DFT results

alpha-silicon nitride [P31c]
functional: GGA-PBEsol
volume: 10.5 Å³ per atom
experiment: volume = 10.49 Å³/atom (diffraction)

monoclinic Ca2NiN2 [C2/m], -1% [010] uniaxial strain
functional: HISS
volume: 15.3 Å³ per atom
experiment: unstrained Ca2NiN2 (I4/mmm): volume = 15.56 Å³/atom (297 K, diffraction)